We ran DFT (LDA) on R8 elemental silicon and found that its volume is 17 Å³/atom. Measurements on Si (Fd-3m) find a volume of 20.02 Å³/atom (diffraction). We ran DFT-PBEsol on CrNbTe$_4$ in No. 65 (remark: doubtful) and found that its lattice constant c is 3.771 Å. We ran DFT (r2SCAN) on ordered Mg$_{0.75}$Zn$_{0.25}$O in No. 156 and found that its volume is 12 Å³/atom. We ran hybrid DFT (HSE06) on a sheet of VBr3 and found that its electron affinity is 4.9 eV. We ran PET-OMAD-S (machine-learned potential) on ordered Sn$_{0.5}$Ge$_{0.5}$ in No. 166 and found that its volume is 29 Å³/atom. When aluminium arsenide (AlAs) in No. 63 is calculated with PET-OMAD-S (machine-learned potential), the formation energy is -0.2 eV/atom. In experiments on AlAs (F-43m), the formation enthalpy is -120 kJ/mol. When In2PAs in P-4m2 (+4.5% uniaxial strain along [001]) is calculated with DFT (r2SCAN), the energy relative to the unstrained cell is 9.850 meV/atom and the uniaxial stress, positive in tension is 2.775 GPa. When TiVO$_4$ in No. 113 (+1.5% biaxial strain in the (001) plane, other dimensions held) is calculated with DFT-PBE, the calculated band gap is 0.0 eV. We ran PET-MAD-S 1.6 (machine-learned potential) on NaNbS$_2$ in No. 194 (-2.25% biaxial strain in the (0001) plane, other dimensions held) (remark: without LO-TO splitting) and found that its highest zone-center phonon frequency is 412 cm-1. We ran DFT-PBE on a 2D sheet of Nb$_2$ReMoS$_8$ and found that its mean distance to the nearest neighbour is 2.415 Å, its height between the outermost atoms is 3.146 Å, its lattice constant a is 6.507 Å, its lattice constant b is 11.28 Å and its mean distance from the Re site to its 6 nearest neighbours is 2.406 Å. When Pb$_3$GeSn$_2$ in No. 44 is calculated with MACE-MPA-0 (machine-learned potential), the shear modulus (Hill average) is 7.90 GPa, the Young's modulus (Hill average) is 21.67 GPa, the Poisson's ratio (Hill average) is 0.371, the longitudinal speed of sound in a polycrystal is 2.341 km/s, the transverse speed of sound in a polycrystal is 1.060 km/s and the elastic Debye temperature is 107.1 K. When trigonal barium silicide in No. 164 (-3% biaxial strain in the (0001) plane) is calculated with PET-MAD-S 1.6 (machine-learned potential) (remark: without LO-TO splitting), the highest zone-center phonon frequency is 462 cm-1. When BaSi2 (orthorhombic, Pnma) is measured, the highest zone-centre phonon is 486 cm⁻¹ (film, Raman microscopy). When Ca2ZrTiO6 in P4/mmm is calculated with PBE0, the calculated smallest direct gap is 4.840 eV. When Al$_2$BP$_3$ in No. 156 is calculated with SCAN, the volume is 17 Å³/atom. When a 2D sheet of WV$_2$MoO$_{10}$ (+1% biaxial strain in its plane) is calculated with DFT-PBE, the electron affinity is 5.4 eV. We ran DFT-PBE on Mg$_2$Zn$_2$TeSe$_3$ in No. 42 (-0.75% biaxial strain in the (001) plane) and found that its lattice constant a is 8.371 Å, its lattice constant b is 8.410 Å, its lattice constant c is 12.11 Å, its density is 4.238 g/cm³, its mean distance to the nearest neighbour is 2.544 Å and its shortest distance from Zn to its first shell of neighbours is 2.494 Å. We ran DFT-PBEsol on In4Al2As3Sb3 in P3m1 (remark: doubtful) and found that its elastic constant C44 is 22.74 GPa, its Poisson's ratio (Hill average) is 0.341, its Vickers hardness (empirical estimate) is 2.803 GPa, its longitudinal speed of sound in a polycrystal is 3.862 km/s, its transverse speed of sound in a polycrystal is 1.897 km/s and its elastic Debye temperature is 205.0 K. We ran rSCAN on Li$_2$CdZnP$_2$ in No. 160 (+2% biaxial strain in the (0001) plane, other dimensions held) and found that its calculated smallest direct gap is 1.324 eV. When ScInAl$_2$O$_6$ in No. 146 (-1% biaxial strain in the (10-10) plane) is calculated with DFT-PBEsol, the volume is 10 Å³/atom. We ran PET-OMat-S (machine-learned potential) on Mo$_4$PtNi$_3$ in No. 123 and found that its formation energy is -0.1 eV/atom. When ZrSe2 in P-3m1 is calculated with PBE+D3(BJ), the volume is 24 Å³/atom. When Si$_3$CGe$_2$ in No. 156 (-4.5% biaxial strain in the (0001) plane) is calculated with DFT (LDA), the calculated band gap is 0.0 eV. When BaGdFe$_4$O$_7$ in No. 4 is calculated with PBE+U, the lattice constant a is 6.391 Å, the lattice constant b is 10.57 Å, the lattice constant c is 6.548 Å and the β of the conventional cell is 119.0 °. When HfNb$_3$S$_8$ in No. 65 is calculated with DFT-PBE, the density of states within about 0.4 eV of the Fermi level is 0.522 states/eV per atom.